Task: estimate the MS2 result for vanadium (Im-3m).
Answer: elastic constant C44 17.59 GPa, ν_VRH 0.434, longitudinal sound velocity vl (polycrystalline) 6.306 km/s, aggregate shear-wave velocity VS 2.146 km/s and Debye temperature derived from elastic moduli 307.9 K
Experiment gives V (Im-3m) a C44 of 42.6 GPa (single crystal, 300 K), a Poisson's ratio of 0.36 (commercial-purity metal), a longitudinal speed of sound of 6023 m/s (293 K), a transverse speed of sound of 2.785 km/s (polycrystal, ultrasonic) and a Debye temperature of 380 K (bcc, calorimetric).